[r2SCAN] Nb2WCN2 (Amm2): maximum distance from C to its first-shell neighbors = 2.237 Å
[PET-MAD-S 1.6 (machine-learned potential)] triclinic Ag2 Hf2 Sc1 Y1 (P-1): transverse acoustic velocity v_T in polycrystalline form = 1.794 km s⁻¹, elastic Debye temperature θ_D = 213.8 K
[r²SCAN+rVV10] Pt2CoNiCu2Al4 (Cm): mean atomic volume = 14.2 Å³ per atom
[HSE06+D3(BJ)] monoclinic Bi1 Ge1 Se1 Te2 (C2), -0.5% equibiaxial strain in (001): calculated smallest valence-to-conduction band gap at the same k-point = 0.488 eV, energy relative to the unstrained structure = 0.371 meV per atom, average in-plane normal stress (+ tensile, − compressive) = -0.398 GPa
[PBEsol+D3] SiGe4C (I-4m2), at 3 GPa: electronic density of states near the Fermi level (within about 0.2 eV) = 0.085 states/eV per atom
[PBEsol] monoclinic Ga2 In3 P4 Sb1 (Cm): formation energy per atom = -0.22 eV/atom
[AFQMC] orthorhombic As1 B4 P1 Sb2 (Pmm2): E_coh per atom = 4.443 eV/atom
[r2SCAN] wurtzite CdS (P63mc): mean atomic volume = 25.5 Å³ per atom; vs expt.: volume = 25.12 Å³/atom (diffraction)
[r2SCAN] orthorhombic Ag1 Al2 Ba1 Si1 (Imm2): electronic density of states near the Fermi level (within about 0.2 eV) = 0.254 states/eV per atom
[r2SCAN] orthorhombic B1 C1 Nb2 (Amm2): calculated band gap = 0.00 eV
[r2SCAN] Sr2Sb2O7 weberite, -1.6% equibiaxial strain in (001): static relative permittivity = 13.4
[r²SCAN+D3(BJ)] tetragonal Cl1 Lu1 O4 Sb2 (P4/mmm), +0.8% equibiaxial strain in (100) (remark: without LO-TO splitting): top zone-centre optical mode = 578 cm^-1
[MS-PBEl] rhombohedral Lu6 Nb1 O12 (R-3): electronic density of states near the Fermi level (within about 0.4 eV) = 0.487 states/eV per atom
[GAM] CdHg3Te4 (R3m), at 2 GPa (remark: without LO-TO splitting): top zone-centre optical mode = 138 cm^-1
[MACE-MPA-0 (machine-learned potential)] Zr3Sc3Ru2Pd4 (I4/mmm): elastic stiffness constant C44 = 44.47 GPa, Poisson's ratio (Voigt–Reuss–Hill average) = 0.358, longitudinal acoustic velocity (polycrystalline average) = 4.820 km s⁻¹, transverse acoustic velocity v_T in polycrystalline form = 2.264 km s⁻¹, elastic Debye temperature θ_D = 288.8 K
[PBEsol] Mg2Pt (I4/mcm): calculated band gap = 0.00 eV
[OFR2] tetragonal Al1 Ga2 Sb3 (I-4m2), ε = +3.6% along [100], all other strain components zero: energy relative to the unstrained structure = 11.02 meV per atom, stress along the uniaxial loading direction (positive for tension) = 3.357 GPa
[GFN1-xTB (tight binding)] In5P4Sb (I-4m2), -1% biaxial strain in the (001) plane: energy relative to the unstrained structure = 1.278 meV per atom, average in-plane normal stress (+ tensile, − compressive) = -0.698 GPa
[PBEsol] CsKAgAs (Ama2): longitudinal acoustic velocity (polycrystalline average) = 2.575 km s⁻¹, transverse acoustic velocity v_T in polycrystalline form = 1.297 km s⁻¹, elastic Debye temperature θ_D = 135.8 K
[optB88-vdW] tetragonal Mo2 Nb2 Rh1 Ta1 (I4mm), at p = 8 GPa: calculated band gap = 0.00 eV
[HSE12s] tetragonal Au1 Ga1 Ni2 (P4/mmm), +2.4% equibiaxial strain in (001): softest optical mode frequency at q = 0 (negative if unstable) = 90.34 cm^-1
[SevenNet-l3i5 (machine-learned potential)] tetragonal Al1 As1 Ni5 (P4/mmm) (remark: without LO-TO splitting): top zone-centre optical mode = 316 cm^-1
[SevenNet-0+D3(BJ) (machine-learned potential)] tetragonal Ba2 O1 P2 Sr2 (I4/mmm): mean atomic volume = 27.8 Å³ per atom
[LAK] tetragonal Al2 In1 Zr1 (P4/mmm): mean atomic volume = 19.4 Å³ per atom
[rVV10] SiHF3 (Cmc21), at 4.5 GPa: mean atomic volume = 11.0 Å³ per atom
[PBEsol] monoclinic Si1 Sn1 Ti4 (C2/m), same cell size and shape as Ti4AlSn: electron-phonon interaction constant lambda = 0.448, electronic mean free path ℓ at 300 K = 3.020 nm
[vdW-DF-cx] monoclinic Mn4 S3 Te1 (Cm) (remark: not the ground state): mean atomic volume = 23.6 Å³ per atom
[PBEsol] wurtzite GaN, uniaxial strain ε = -1.2% along [1-100]: mean atomic volume = 11.3 Å³ per atom; vs expt.: unstrained GaN (P63mc): volume = 11.52 Å³/atom (diffraction)
[PBEsol] Ca5SeS3Te (Cm): softest optical mode frequency at q = 0 (negative if unstable) = 77.78 cm^-1, average high-frequency dielectric constant = 5.706, direction-averaged n(0) = 2.389
[PBEsol] monoclinic Mo3 O12 W1 (Cm), (001) biaxial strain, ε_∥ = +2.4%, ε_⊥ = 0: softest optical mode frequency at q = 0 (negative if unstable) = 79.36 cm^-1, average high-frequency dielectric constant = 5.383, direction-averaged n(0) = 2.320
[PBEsol] rhombohedral F6 Mn1 Pb1 (R-3), same cell size and shape as PbReF6: softest optical mode frequency at q = 0 (negative if unstable) = 46.69 cm^-1
[r²SCAN+D3(BJ)] SrAgSi3 (I4mm): mean atomic volume = 19.3 Å³ per atom